First-principles data

Crystal; Space group; Case; Theory; Remark; Result; experiment
1T-SnSe2; P-3m1; at 1 GPa; LDA; -; volume 24 Å^3/atom; SnSe2 (P-3m1) at ambient pressure: volume 25.73 Å³/atom (diffraction)
C; Fd-3m; -; GFN1-xTB (tight binding); without LO-TO splitting; highest optical phonon frequency at Γ 1320 cm-1; highest zone-centre phonon 1332 cm⁻¹ (diamond, single crystal, T2g, Raman)
BiScS3; R3c; -1.6% uniaxial strain parallel to [1-100]; HSE06; -; calculated band gap 2.4 eV; -
Ta2InC; P63/mmc; -; HLE17; -; electronic density of states near the Fermi level (within about 0.2 eV) 0.431 states/eV per atom; -
ordered Ga1.5In0.5S3; R3; -; WC; -; volume 19 Å^3/atom; -
AlPtSr; P-62m; -; HSE06; -; volume 22 Å^3/atom; -
Al3Cu4Ag; P3m1; -; r2SCAN; -; volume 14 Å^3/atom; -
Zr2RhZn; Fm-3m; -; r2SCAN; -; "electronic density of states near the Fermi level (within about 0.2 eV) 0.908 states/eV per atom; average Fermi velocity 3.446 10⁵ m/s"; -
GaZnRhIr; F-43m; -; r2SCAN; -; ρ(300 K) 3 micro-ohm cm; -
BeCdSn2Sb4; I-4; -; HSE06; -; volume 31 Å^3/atom; -
BeLi2S2; Ibam; -; PBEsol; -; E_form -1.2 eV/atom; -
PtNi2CrN; P4/mmm; -; HSE06; doubtful: the cell and its end members may not have kept one structure; ΔH_mix relative to Ni3PtN (Pm-3m) and Cr3PtN (Pm-3m) -398.0 meV atom⁻¹; -
Mg8SeSTe6; Pm; +1% uniaxial strain parallel to [010]; r2SCAN; -; "strain energy 0.387 meV atom⁻¹; applied uniaxial stress (σ > 0 for tension) 0.396 GPa"; -
AlIn4As3Sb2; R3m; biaxial ε∥ = -0.75%, (0001) plane; PBEsol; without LO-TO splitting; highest optical phonon frequency at Γ 308 cm-1; -
InTi2NbB; P4/mmm; -; PET-OMat-S (machine-learned potential); -; bulk modulus 136 GPa; -
CuYMgP2; P3m1; -; r2SCAN; -; electron effective mass 0.45 mₑ; -